cubic perovskite SrNbO3 (Pm-3m): theory against experiment

### Lattice constant a
| source | value | notes |
|---|---|---|
| GGA-PBE | 4.062 Å | calculated |
| r²SCAN | 4.038 Å | calculated |
| GGA-PBEsol | 4.018 Å | calculated |
| lab | 4.023 Å | cubic perovskite |
| lab | 4.02 Å | cubic perovskite |